Computed values

[r2SCAN, of the electrons alone, at long wavelengths] monoclinic K₂YScO₄ (C2/m): optical refractive index = 1.865, birefringence = 0.153
[r2SCAN, of the electrons alone, at long wavelengths] tetragonal NaNdO₂ (I4₁/amd): optical refractive index = 1.912, birefringence = 0.015
[r2SCAN, of the electrons alone, at long wavelengths] monoclinic CsNb₂O₅F (Cc): optical refractive index = 2.042, birefringence = 0.208
[r2SCAN, of the electrons alone, at long wavelengths] monoclinic V₂MoO₈ (Cm): optical refractive index = 2.349, birefringence = 0.641
[r2SCAN, of the electrons alone, at long wavelengths] triclinic In₂Sn₁₇ (P1): optical refractive index = 4.533, birefringence = 0.570
[r2SCAN, of the electrons alone] rhombohedral KPt₂S₃ (R3̄m): optical refractive index = 2.747
[r2SCAN, of the electrons alone] erlichmanite (OsS₂): optical refractive index = 3.826, birefringence = 0.000
[r2SCAN, of the electrons alone, at long wavelengths] weberite-type Ho₃TaO₇: optical refractive index = 2.052, birefringence = 0.045
[r2SCAN, of the electrons alone, at long wavelengths] trigonal K₂PtF₆ (P3̄m1): optical refractive index = 1.535, birefringence = 0.041; vs experiment: refractive index 1.528 (powder, at 589 nm, in the basal plane, grain immersion in white light)
[r2SCAN, of the electrons alone, at long wavelengths] wolframite-type ScNbO₄: optical refractive index = 2.232, birefringence = 0.127
[r2SCAN, of the electrons alone, at long wavelengths] rhombohedral NaCaHF₂ (R3̄m): optical refractive index = 1.532, birefringence = 0.015
[r2SCAN, of the electrons alone, at long wavelengths] BaO (R3m): optical refractive index = 1.969, birefringence = 0.013; vs experiment: BaO (rock-salt, Fm-3m): refractive index 1.98 (at 589 nm)
[r2SCAN, of the electrons alone, at long wavelengths] Sr3Ta2O8 (Pm): optical refractive index = 1.924, birefringence = 0.133
[r2SCAN, of the electrons alone, at long wavelengths] Zr3O4F4 (P-43m): optical refractive index = 1.972, birefringence = 0.000
[r2SCAN, of the electrons alone, at long wavelengths] monoclinic Ca₂MgWO₆ (P2₁/c): optical refractive index = 2.020, birefringence = 0.028
[r2SCAN, of the electrons alone] cubic ZrRhBi (F4̄3m): optical refractive index = 4.159, birefringence = 0.000
[r2SCAN, of the electrons alone, at long wavelengths] tetragonal Rb₄Ba₅W₇O₂₈ (P4̄): optical refractive index = 1.729, birefringence = 0.005
[r2SCAN, of the electrons alone, at long wavelengths] monoclinic CaO₂ (C2/c): optical refractive index = 1.786, birefringence = 0.197; vs experiment: CaO2 (tetragonal, I4/mmm): refractive index 1.895 (at 589 nm)
[r2SCAN, of the electrons alone, at long wavelengths] orthorhombic ZrVO₃(PO₄) (Pca2₁): optical refractive index = 1.812, birefringence = 0.010
[r2SCAN, of the electrons alone] CaBe2P2 (P-3m1): optical refractive index = 2.933, birefringence = 0.090
[r2SCAN, of the electrons alone, at long wavelengths] rhombohedral Ag₃SI (R3): optical refractive index = 2.717, birefringence = 0.011
[r2SCAN, of the electrons alone, at long wavelengths] cubic Zn(CN)₂ (P4̄3m): optical refractive index = 1.486, birefringence = 0.000; vs experiment: refractive index 1.47 (C3, cubic, at 589 nm)
[r2SCAN, of the electrons alone, at long wavelengths] Li4(BH4)Cl3 (Cc): optical refractive index = 1.560, birefringence = 0.011
[r2SCAN, of the electrons alone, at long wavelengths] monoclinic Sr₂HfTiO₆ (P2₁/c): optical refractive index = 2.180, birefringence = 0.009